DFT results

crystal  symmetry  system  method  cell volume per atom [A^3/atom]  expt.
C2Cl4N3P  Cmcm, #63  -  r2SCAN+D3(BJ)  19.3  -
Al3Zn3Zr2  Pmmm, #47  -  PET-MAD-S 1.6 (machine-learned potential)  16.6  -
BiCoCu  F-43m, #216  -  WC  18.8  -
C4H8CuN2O4  P2_1/c, #14  at 2 GPa  PET-OMat-S+D3(BJ) (machine-learned potential)  7.7  C4H8CuN2O4 (P21/c) at ambient pressure: volume 8.43 Å³/atom (298 K, diffraction)